DFT results

Cu2Al in I4/mmm
functional: SOGGA11
density of states within about 0.2 eV of the Fermi level: 0.242 states/eV per atom
mean Fermi velocity: 10.39 10⁵ m/s
shear modulus (Hill average): 30.42 GPa
Young's modulus (Hill average): 84.44 GPa
elastic constant C11: 131.4 GPa
elastic constant C12: 129.8 GPa

HfNiSi3 in P2/m
functional: vdW-DF-cx
density of states within about 0.2 eV of the Fermi level: 0.185 states/eV per atom

CrTaF6 in P4/mmm, P4/mmm order with 33% unlike pairs
functional: PBEsol
density: 4.530 g/cm³
mean distance to the nearest neighbour: 1.986 Å

TiCoSi in P-62m, biaxially strained by -3% in the (10-10) plane
functional: r2SCAN
volume: 12.3 Å³ per atom

Cd7Se6Te in C2/m
functional: r2SCAN
volume: 23.9 Å³ per atom

Lu4CTe3 in Cmmm
functional: SevenNet-0 (machine-learned potential)
lowest optical phonon at the zone centre (negative if imaginary): 31.06 cm⁻¹

pyrite-type PbO2
functional: PBEsol
volume: 13.0 Å³ per atom
experiment: PbO2 (P42/mnm): volume 13.87 Å³/atom (diffraction)

GaBN2 in P3m1, (0001) plane strained biaxially by +2%, remaining dimensions unchanged
functional: MVS
mean electron mass: 0.33 electron masses

Pd6CoAl2 in Fmmm
functional: LDA
remark: not the ground state
net moment: 0.23 μB per atom

InB3SbAs3 in P1
functional: vdW-DF-cx
remark: doubtful: it includes the strain energy of another functional's geometry
energy of formation: 0.25 eV per atom

V2Pt2Se5Te3 in P3m1
functional: rMS-RPBEl
computed band gap: 0.00 eV

Cs2SiS3 in C2/m
functional: HSE06
computed smallest direct gap: 4.103 eV